First-principles data

At the rev-vdW-DF2 level, 1T-SnSe2 (space group P-3m1) shows an a-axis length of 3.865 Å, a cell length c of 6.094 Å, a density ρ of 5.827 g cm⁻³, an average nearest-neighbor distance of 2.746 Å and a mean nearest-neighbour (NN) distance of selenium for a coordination number of 3 of 2.746 Å. As measured, it has a = 3.811, c = 6.137 Å (powder X-ray diffraction) and a density of 6.01 g/cm³ (trigonal).